hexagonal Fe₂Cu₃Ge (#194) was studied in WC, where its volume equals 12 Å³/atom.
trigonal NiAgCu₂In₂ (#156) was studied in WC, where its volume equals 15 Å³/atom.
tetragonal SrCaCo₄As₄ (#97) was studied in r²SCAN+rVV10, where its volume equals 16 Å³/atom.
Within SevenNet-l3i5 (machine-learned potential), monoclinic Co₂Ti₃O₈ (#12) is found to have a volume of 11 Å³/atom.
Experimentally, unstrained KNbO3 (P4mm) has a volume of 12.98 Å³/atom (diffraction). Within PBEsol, rhombohedral KNbO₃ (#160) (-1.5% biaxial strain in the (11-20) plane) is found to have a volume of 13 Å³/atom.
cubic Sr₂MnNbO₆ (#225) was studied in PBEsol (remark: doubtful), where its volume equals 12 Å³/atom.
YScIn2N4 (R3m) was studied in r2SCAN, where its volume equals 13 Å³/atom.
Sr2AgBi (Fm-3m) was studied in r2SCAN, where its volume equals 32 Å³/atom.
Within r2SCAN, tetragonal PbCd₄Se₂Te₃ (#119) is found to have a volume of 35 Å³/atom.
Measurements on C10H12N2 (P21/c) at ambient pressure find a volume of 9.28 Å³/atom (298 K, diffraction). monoclinic C₁₀H₁₂N₂ (#14) (at 0.5 GPa) was studied in r²SCAN+rVV10, where its volume equals 8 Å³/atom.
monoclinic PbHgSeTe (#10) was studied in PBEsol, where its volume equals 28 Å³/atom.
In the lab, unstrained WN (P-6m2) shows a volume of 10.23 Å³/atom (diffraction). hexagonal WN (#186) (+0.8% biaxial strain in the (0001) plane) was studied in r2SCAN, where its volume equals 10 Å³/atom.